SevenNet-0 (machine-learned potential) predicts that Sc2InN3 (I4/mmm) (-2.25% uniaxial strain along [001]) (remark: without LO-TO splitting) has a top optical phonon of 563 cm⁻¹.
PBEsol gives CuBe4P3 (P-6m2) (at 1 GPa) a density of states within about 0.2 eV of the Fermi level of 0.358 states/eV per atom.
PET-OMat-S (machine-learned potential) gives Li4ScNbN4 (P2/m) an energy of formation of -1.03 eV per atom.
r2SCAN gives In2PAs (Pm) a lowest optical phonon at the zone centre (negative if imaginary) of 42.94 cm⁻¹.
PET-OMAD-S (machine-learned potential) predicts that YScIn2N4 (Pm) (+3% biaxial strain in the (001) plane) has a volume of 13.2 Å³ per atom.
rigid-ion Morse (force field) predicts that Ca3MnO4 (C2/m) (-0.5% biaxial strain in the (010) plane) has a volume of 12.9 Å³ per atom.
MACE-MPA-0 (machine-learned potential) gives WNbCSi (R3m) (+3.6% biaxial strain in the (0001) plane, other dimensions held) an energy relative to the unstrained cell of 36.10 meV/atom and a mean in-plane stress, positive in tension of 10.85 GPa.
LDA (VWN) predicts that a 2D sheet of MnBr2 (+1.5% biaxial strain in its plane) has a largest spin moment on one atom of 4.453 μB.
PBE gives SnGe2SiO8 (Cmm2) a computed smallest direct gap of 1.399 eV.
PBE predicts that fcc Cu has a volume of 11.8 Å³ per atom. In experiments on it, the volume is 11.83 Å³/atom (diffraction).
HSE06@PBE predicts that KAlF4 (Cmmm) has a computed band gap of 8.97 eV.
PET-OMat-S (machine-learned potential) gives a 2D sheet of WS2 (+3.2% uniaxial strain in its plane, at right angles to a shortest lattice vector) an energy relative to the unstrained cell of 11.40 meV/atom and a uniaxial stress, positive in tension of 3.881 N/m.
HSE06 gives HfSi3C4 (P3m1) (at 1.5 GPa) a computed smallest direct gap of 1.613 eV.
LDA gives 2H-Si0.5Ge0.5 (+2% biaxial strain in the (0001) plane) (remark: doubtful: the gap is so narrow that the bands may be crossed or inverted) a computed smallest direct gap of 0.047 eV.
PBEsol predicts that Cd2HfSnO6 (R3) has a computed band gap of 1.42 eV.
r2SCAN+rVV10 predicts that CrB (Cmcm) (-1% uniaxial strain along [010]) has a volume of 8.2 Å³ per atom. Experiment gives unstrained CrB (Cmcm) a volume of 8.50 Å³/atom (diffraction).
PBE gives Cd8S7Se (P3m1) a mean electron mass of 0.12 electron masses.
PBEsol predicts that wurtzite MnN (+2% biaxial strain in the (0001) plane) has a volume of 9.7 Å³ per atom.
LDA gives hexagonal close-packed Ni a density of states within about 0.2 eV of the Fermi level of 1.972 states/eV per atom, a spin polarisation near the Fermi level of -82.27 % and a largest spin moment on one atom of 0.665 μB. As measured, Ni (Fm-3m) has an ordered moment of 0.62 μB (for Ni, neutron scattering).
GFN1-xTB (tight binding) predicts that Mo3VS8 (Pmm2) (+1% biaxial strain in the (010) plane, other dimensions held) (remark: doubtful: it relaxed to a cell whose proportions differ from the given one's by over 8%) has a computed band gap of 0.00 eV.
LDA gives ZrI4 (P2/c) (+1.2% uniaxial strain along [100]) a computed band gap of 1.60 eV.
PBE+D3(BJ) gives Sn3S4Se2 (P-3m1) (-0.75% biaxial strain in the (0001) plane) a lattice constant a of 3.695 Å, a lattice constant c of 17.69 Å, a density of 5.098 g/cm³, a mean distance to the nearest neighbour of 2.612 Å, a shortest distance from S to its first shell of neighbours of 2.589 Å and a longest distance from S to its first shell of neighbours of 2.592 Å.
PBEsol gives Na2Cd3Te4 (P-43m) a hole mass (harmonic mean over directions) of 0.248 m_e, a shear modulus (Hill average) of 8.33 GPa, a Young's modulus (Hill average) of 22.83 GPa, an elastic constant C11 of 40.62 GPa and an elastic constant C12 of 23.92 GPa.
PBEsol predicts that RuNiGa2 (P4/mmm) (+3% shear strain between [100] and [001]) (remark: doubtful: it includes the strain energy of another functional's geometry) has an energy relative to the unstrained cell of 3.668 meV/atom.
PBEsol gives MoNbCo4 (F-43m) a density of states within about 0.2 eV of the Fermi level of 1.805 states/eV per atom.
LDA predicts that Ge2C3 (R3m) has a density of states within about 0.2 eV of the Fermi level of 0.128 states/eV per atom.
PBE0@PBE predicts that HfZrO4 (R-3m) has a computed band gap of 6.23 eV.
PBE gives Ni3Au3Sn2 (Pm) (+1% biaxial strain in the (001) plane, other dimensions held) an energy relative to the unstrained cell of 2.867 meV/atom and a mean in-plane stress, positive in tension of 2.619 GPa.
PBEsol+D3(BJ) predicts that In3GaAl2P6 (P3m1) has a computed band gap of 0.81 eV.
PET-OMat-S (machine-learned potential) predicts that NbWCrSi6 (I4mm) has a lowest optical phonon at the zone centre (negative if imaginary) of 119.3 cm⁻¹.
PBE gives MnFeCo6 (P4/mmm) a density of 8.739 g/cm³, a mean distance to the nearest neighbour of 2.495 Å, a lattice constant a of 3.538 Å, a lattice constant c of 7.049 Å and a mean distance from the Co site to its 12 nearest neighbours of 2.499 Å.
revPBE gives TiBiFe2O6 (R3) (remark: doubtful: it includes the strain energy of another functional's geometry) an energy of formation of -1.59 eV per atom.